First-principles data

Y$_{3}$Se$_{4}$ in I4/mmm, no. 139 was studied in r2SCAN+rVV10, where its average volume of yttrium atoms by Bader partitioning equals 15.4 Å³ and its average volume of selenium atoms by Bader partitioning equals 34.6 Å³. NaC3H2O3N3·H2O in P-1 was studied in HSE06, where its calculated electronic band gap equals 6.2 eV. In experiments on it, the optical gap is 5.06 eV (powder, UV/Vis absorption edge). GaPdZr$_{2}$ in Amm2, no. 38 was studied in r2SCAN, where its magnetic moment on the palladium atom equals 0.04 μB. AlFeNb in Amm2, no. 38 was studied in r2SCAN, where its saturation magnetization equals 0.26 T and its spin polarization at E$_{F}$ equals 25 %. Within r2SCAN, ZnAu$_{5}$Ag$_{6}$ in Immm, no. 71 is found to have an Ag 4d PDOS at E$_{F}$ (states/eV/Ag atom) of 0.043, an Au 5d PDOS at E$_{F}$ (states/eV/Au atom) of 0.073 and a Zn 3d PDOS at E$_{F}$ (states/eV/Zn atom) of 0.005. PbRb$_{2}$O$_{3}$ in Cmc2$_{1}$, no. 36 was studied in r2SCAN, where its second-order elastic constant C$_{11}$ equals 69.9 GPa, its second-order elastic constant C$_{12}$ equals 32.9 GPa, its second-order elastic constant C$_{13}$ equals 13.4 GPa, its second-order elastic constant C$_{22}$ equals 62.0 GPa, its second-order elastic constant C$_{23}$ equals 31.3 GPa and its second-order elastic constant C$_{33}$ equals 109 GPa. C$_{6}$H$_{4}$Ag$_{2}$AsNO$_{6}$ in P2$_{1}$, no. 4 was studied in r2SCAN+rVV10, where its Ag 4d electron count per atom (filled states) equals 9.8, its centre of gravity of the occupied Ag 4d states with respect to the top of the valence band equals -2.31 eV, its C 2p electron count per atom (filled states) equals 2.7, its centre of gravity of the occupied C 2p states with respect to the top of the valence band equals -5.97 eV, its As 4s electron count per atom (filled states) equals 0.6 and its centre of gravity of the occupied As 4s states with respect to the top of the valence band equals -10.15 eV. Within r2SCAN+rVV10 shifted to the HSE06 gap, stannite HgCu$_{2}$SiTe$_{4}$ is found to have a long-wavelength refractive index of 3.42, a clamped-ion dielectric permittivity ε(∞) of 11.7, a refractive index at a wavelength of 589 nm of 4.17, a zero-frequency electronic birefringence Δn(0) of 0.011, a Δn at 589 nm of 0.130 and an E$_{onset}$ (direct absorption, α = 1/μm) of 0.93 eV.